First-principles data

Formula & Symmetry & Case & experiment & Method & Remark & Volume [Å³ per atom] \\
\hline
MnGe$_{2}$SeTe$_{2}$ & I4/mmm & - & - & DFT-r2SCAN & not the ground state & 24.7 \\
Ru2Co7Ni & P3m1 & at 20 GPa & - & DFT-PBEsol & - & 10.3 \\
Al$_{4}$Co$_{3}$Pt & P4/mmm & - & - & DFT-r2SCAN & - & 12.0 \\
Ge4SSe2Te & P2/m & at 3 GPa & - & DFT-r2SCAN & - & 21.6 \\
BiMg$_{2}$KCsSb & Aem2 & - & - & DFT-r2SCAN & - & 36.0 \\
GaMnHf & I4mm & - & - & MACE-MPA-0 (machine-learned potential) & doubtful: it relaxed to a cell whose proportions differ from the given one's by over 8% & 16.3 \\
PbPd$_{5}$Ge & P4/mmm & - & - & DFT (LDA) & - & 15.8 \\
Au$_{3}$Cu$_{5}$Co$_{2}$Fe$_{2}$ & Cm & (001)-plane biaxial strain: -1% & - & DFT-r2SCAN & - & 13.1 \\
KrF$_{2}$ & P4$_{2}$/mnm & 4 GPa & - & rVV10 & - & 17.2 \\
C$_{13}$H$_{16}$Ru & P2$_{1}$2$_{1}$2$_{1}$ & 8 GPa & C13H16Ru (P212121) at ambient pressure: volume = 8.90 Å³/atom (150 K, diffraction) & HSE06+D3 & - & 6.6 \\
rock-salt ScSb & Fm-3m & - & volume = 25.05 Å³/atom (diffraction) & DFT-HSE06 & - & 25.2 \\
W$_{4}$TiNbCN$_{5}$ & Pm & - & - & DFT-HSE06 & - & 10.0 \\
GeSi7C2 & Imm2 & at 1.5 GPa & - & DFT-PBEsol & - & 15.3 \\
BiLa$_{4}$Se$_{2}$S & Fmmm & - & - & DFT-PBEsol & - & 28.7 \\
Zn$_{4}$Sr$_{3}$Si$_{2}$ & C2/m & - & - & DFT-PBEsol & - & 23.2 \\
Ti$_{8}$C$_{2}$N$_{3}$ & C2/m & - & - & CHGNet 0.3.0 (machine-learned potential) & - & 11.9 \\
Ni$_{3}$CuSr$_{2}$P$_{4}$ & P$\bar{4}$m2 & - & - & DFT-r2SCAN & - & 15.7 \\
V3RhPt4 & Amm2 & at 4 GPa & - & PET-OMat-S (machine-learned potential) & - & 14.2 \\
X2-Y$_{2}$SiO$_{5}$ & - & - & volume = 13.32 Å³/atom (diffraction) & DFT-PBEsol & - & 13.2 \\
ordered Ba$_{0.5}$Ca$_{0.5}$Zr$_{0.5}$Ti$_{0.5}$O$_{3}$ & P4mm & - & - & SevenNet-0 (machine-learned potential) & - & 14.4 \\
rocksalt NaF & - & (001)-plane biaxial strain: +0.8% & unstrained NaF (Fm-3m): volume = 12.44 Å³/atom (303 K, diffraction) & PBEsol+D3(BJ) & - & 12.1 \\
ordered HgS$_{0.2}$Te$_{0.8}$ & Imm2 & (010)-plane biaxial strain: +3% & - & PET-OMAD-S (machine-learned potential) & - & 33.6 \\
ordered In$_{1.25}$Ga$_{0.75}$NAs & R3m & - & - & DFT-PBEsol & - & 19.5 \\
ZnPdO$_{2}$ & R$\bar{3}$m & - & - & DFT-PBEsol & - & 11.4 \\